Calculated properties

Calculations on a freestanding sheet of NbSe$_{2}$ (in-plane ε$_{xx}$ = ε$_{yy}$ = +2.4%) with DFT-r2SCAN yield a work function of 5.8 eV. Calculations on Sr$_{3}$HfMn$_{2}$O$_{9}$ [P4mm] ((001) in-plane biaxial strain of -1.5%) with DFT-HSE06 yield a magnetic moment of 0.0 μB/atom. With DFT-r2SCAN, we obtain for Ag$_{3}$Cu$_{2}$PdSn$_{2}$ [R3m] a density of states within about 0.2 eV of the Fermi level of 0.276 states/eV per atom. With PET-OMat-S (machine-learned potential), we obtain for hexagonal La2O3 [P-3m1] (+0.75% biaxial strain in the (10-10) plane) a volume of 17 Å³/atom. Measurements on unstrained La2O3 (Ia-3) find a volume of 18.62 Å³/atom (diffraction). With WC, we obtain for Nb$_{3}$GeO$_{8}$ [P4/mmm] (remark: doubtful) a density of states within about 0.4 eV of the Fermi level of 0.381 states/eV per atom. Calculations on Sc$_{4}$InN$_{5}$ [C2/m] (uniaxial strain ε = +1.6% along [001]) with PET-OMat-S+D3(BJ) (machine-learned potential) yield a volume of 12 Å³/atom. With DFT-PBE, we obtain for ZnSiO3 [R32] (-3% uniaxial strain along [0001], other dimensions held) a calculated smallest direct gap of 3.937 eV. With DFT-PBEsol, we obtain for LaScB4C4 [P4/m] (on the lattice of LaYB4C4) a mean distance to the nearest neighbour of 1.767 Å and a mean distance from the Sc site to its 16 nearest neighbours of 2.745 Å. With rVV10, we obtain for SnPbGe2Se4 [Pm] (+1.5% biaxial strain in the (001) plane) a hole mass (harmonic mean over directions) of 0.412 m_e, an energy relative to the unstrained cell of 2.802 meV/atom and a mean in-plane stress, positive in tension of 1.089 GPa. Calculations on Ba$_{2}$ZrNbO$_{6}$ [P4/mmm] with DFT-PBE yield a formation energy of -3.0 eV/atom. With DFT-PBEsol, we obtain for Cd$_{2}$Zn$_{3}$S$_{3}$Te$_{2}$ [R3m] ((11$\bar{2}$0) in-plane biaxial strain of -0.5%) an energy relative to the unstrained cell of 0.386 meV/atom and a mean in-plane stress, positive in tension of -0.428 GPa. With DFT-PBEsol, we obtain for Ba3ZrNb2O9 [Cmmm] a volume of 14 Å³/atom.